DFT results

| Compound | Symmetry | Case | Method | Remark | Result | measured |
|---|---|---|---|---|---|---|
| 4H-carborundum | - | -0.5% isotropic strain within the (0001) plane | DFT-LDA | - | cell volume per atom 10.0 Å³/atom | unstrained SiC (R3m): volume 10.35 Å³/atom (diffraction) |
| HfMo₂TiO₈ | P2/m | +1% strain applied along the [001] axis | r2SCAN meta-GGA | - | magnetic moment 0.33 μB/atom | - |
| Ca₂Ta₂O₇ (calcium pyrotantalate) | Fd-3m | - | revTPSS | - | harmonic mean of the directional hole effective masses 1.632 m0 | - |
| ZrAl3-type Pd₃Tl | - | (110) in-plane biaxial strain of +1.5%, no out-of-plane cell relaxation | PET-OMAD-S (machine-learned potential) | - | energy relative to the unstrained structure 7.260 meV/atom; mean in-plane stress σ∥ (positive = tensile) 4.658 GPa | - |
| 1T'-molybdenum(IV) telluride | - | - | rev-vdW-DF2 | - | a-axis length 6.350 Å; unit cell dimension b 3.502 Å; unit cell dimension c 13.77 Å; density 7.626 g/cm3; mean nearest-neighbour distance 2.745 Å; conventional unit cell angle β 93.17 degrees | a = 6.339, b = 3.466, c = 13.844 Å (1T' monoclinic, X-ray diffraction, on the paper's own axes), density 7.67 g/cm³ (β, monoclinic) |
| LiZnP (lithium zinc phosphide) | F-43m | - | CHGNet 0.3.0 (machine-learned potential) | - | min. optical phonon freq. at Γ (imag. as negative) 167.8 cm-1 | - |
| SiSe2 | P3121 | - | PET-OMat-S+D3(BJ) (machine-learned potential) | - | min. optical phonon freq. at Γ (imag. as negative) 40.20 cm-1 | - |
| CdZnS₂ | P3m1 | +1% strain applied along the [0001] axis | Stillinger-Weber (force field) | - | energy relative to the unstrained structure 0.721 meV/atom; σ (uniaxial, tension positive) 1.026 GPa | - |
| AuMg | P6₃/mmc | - | DFT (PBEsol) | - | cell volume per atom 20.5 Å³/atom | AuMg (Pm-3m): volume 17.48 Å³/atom (diffraction) |
| 1T-hafnium(IV) selenide | - | - | DFT-LDA | without LO-TO splitting | highest-frequency Γ mode without LO–TO splitting 221 cm-1 | - |
| WP (tungsten monophosphide) | P-6m2 | - | PET-MAD-S 1.6 (machine-learned potential) | - | elastic stiffness constant C44 158.6 GPa | - |
| PbTi₂SnO₆ | P4/mmm | - | MACE-MPA-0+D3(BJ) (machine-learned potential) | - | E_form -2.45 eV/atom | - |